| Crystal | Symmetry | Theory | Cell volume per atom [Å3/atom] | experiment |
|---|---|---|---|---|
| Hf6Bi2As | P-62m | HSE06 | 21.7 | - |
| AgBiSe2 (silver bismuth selenide) | R3m | MN15 | 29.0 | AgBiSe2 (R-3m): volume 24.77 Å³/atom (diffraction) |